α-Si3N4 (P31c) (+0.8% uniaxial strain along [0001]) was studied in PBE0@PBE, where its theoretical smallest direct gap equals 7.000 eV. In the lab, unstrained Si3N4 (P31c) shows an optical gap of 5.6 eV (powder, diffuse reflectance edge).
Within DFT-r2SCAN, Sr2TiSnO6 (Amm2) is found to have a theoretical smallest direct gap of 3.774 eV.
ordered SnS₁.₂₅Se₀.₇₅ (#160) (-2.25% uniaxial strain along [1-100]) was studied in HSE06@PBE, where its theoretical smallest direct gap equals 1.237 eV. In the lab, unstrained SnS1.25Se0.75 (alloy, P-3m1) shows an optical gap of 1.71 eV (300 K, piezoreflectance).
2H-MoTe₂ (#194) (at 1.5 GPa) was studied in HSE06@PBE, where its theoretical smallest direct gap equals 1.491 eV. Experiment gives MoTe2 (P63/mmc) at ambient pressure a smallest direct gap of 1.03 eV (room-temperature photoluminescence).